Computed values

| formula | symmetry | system | theory | remark | result | experimental value |
|---|---|---|---|---|---|---|
| tetragonal Sn2CaBaO6 | P4/mmm | - | HSE | - | calculated direct band gap 2.626 eV | - |
| monoclinic In6Se7 | P2_1/m | +2% [100] uniaxial strain, lateral dimensions fixed | GGA-PBE | - | average nearest-neighbour interatomic distance 2.762 Å; shortest bond length from In to its first coordination sphere 2.687 Å; longest In–neighbour distance in the first coordination sphere 3.522 Å | - |
| monoclinic InSc2Y3N6 | P2/m | - | GGA-PBEsol | - | a-axis length 5.745 Å; unit-cell edge length b 3.333 Å; lattice constant c 8.151 Å; ρ_calc 5.909 g/cm³; average nearest-neighbour interatomic distance 2.320 Å; β (conventional cell) 90.82 ° | - |
| orthorhombic PdK2O2 | Immm | - | PBEsol+U | - | volume 17 Å3/atom | - |
| hexagonal TiC | P6_3/mmc | - | GFN1-xTB (tight binding) | - | volume 12 Å3/atom | TiC (Fm-3m): volume 10.13 Å³/atom (diffraction) |
| orthorhombic Ti2ZrTaSi8 | Amm2 | - | r²SCAN | - | volume 15 Å3/atom | - |
| Cd2AsI | P-6m2 | - | GGA-PBEsol | - | formation energy per atom -0.2 eV per atom | - |
| orthorhombic NbPb2AlO6 | Pmm2 | - | GGA-PBE | - | volume 13 Å3/atom | - |
| tetragonal Y2O2Se | I4/mmm | - | r²SCAN | - | calculated direct band gap 3.079 eV | - |
| orthorhombic VCu3Se2S2 | Cmm2 | - | r²SCAN | - | volume 21 Å3/atom | - |
| rhombohedral Cd2SSe | R-3m | - | GGA-PBEsol | doubtful | density of states within about 0.2 eV of the Fermi energy 0.115 states/eV per atom | - |
| hcp Ni | P63/mmc | -1.6% biaxial strain in the (11-20) plane | GGA-PBEsol | without LO-TO splitting | ω_max(Γ) 324 1/cm | - |